Computed values

[HSE06] Co2Si3Te3 (R-3): theoretical VBM–CBM gap = 1.23 eV
[HSE06] O8Ti3Zr (P2/c, #13): E_form = -3.28 eV/atom
[r2SCAN] B2CPmPt2 (P4/mmm, #123): E_form = -0.67 eV/atom
[r2SCAN] As2O7Si2 (Fdd2, #43): ρ = 2.94 g cm⁻³, E_coh per atom = 5.36 eV/atom
[r2SCAN] BaMgRbSbSr3Te4 (P4/nmm, #129): ρ = 4.47 g cm⁻³, energy relative to competing phases = 31 meV per atom, E_coh per atom = 3.62 eV/atom
[r²SCAN+U] MoNa2O6Ti (R3, #146): bulk elastic modulus = 114 GPa
[r2SCAN] Cs2WO4 (caesium tungstate) (C2/m, #12): cell volume per atom = 23.4 Å3/atom
[r²SCAN+U] GeNiO6Tl2 (P21/c, #14): theoretical VBM–CBM gap = 0.61 eV
[r²SCAN+rVV10] Rb2Li2HgCdS4 (P-4m2): ρ = 4.37 g cm⁻³, energy relative to competing phases = 0 meV per atom, E_coh per atom = 3.06 eV/atom
[r2SCAN] RuP4 (ruthenium tetraphosphide) (P41212, #92): cell volume per atom = 15.5 Å3/atom [measured: RuP4 (P-1): volume = 15.44 Å³/atom (diffraction)]
[r²SCAN+U] mullite-type Bi2Fe4O9: ρ = 6.35 g cm⁻³, energy relative to competing phases = 0 meV per atom [measured: density = 6530 kg/m³, or 6.53 g/cm³]
[r2SCAN] CdCu4O8Zn (P2/c, #13): ρ = 6.56 g cm⁻³, energy relative to competing phases = 46 meV per atom, E_coh per atom = 3.77 eV/atom
[r2SCAN] AsMg2SbZn (P3m1, #156): E_form = -0.48 eV/atom
[HSE06] AsMgPSn (Cc, #9): theoretical smallest valence-to-conduction band separation at the same k-point = 1.64 eV
[r2SCAN] FeSi2 (iron disilicide) (Cmce, #64), (110) surface, spin-unpolarized: surface energy σ = 1.91 J m-2
[Boltzmann equation in r²SCAN+rVV10] Be2SiTe4 (I-4, #82), temperature: 300: mean phonon thermal conductivity κ_ph at 300 K calculated using r2SCAN with van der Waals corrections = 11.5 W m⁻¹ K⁻¹, lowest principal lattice thermal conductivity at 300 K from the phonon Boltzmann equation with r2SCAN force constants = 10.08 W m⁻¹ K⁻¹, κ_L,max/κ_L,min at 300 K (r2SCAN, BTE) = 1.21, mean ratio of phonon line width to phonon frequency at 300 K (DFT-BTE, r2SCAN) = 0.56 %, Wigner coherence term as a fraction of the total lattice thermal conductivity at 300 K (r2SCAN, Boltzmann transport) = 0.38 %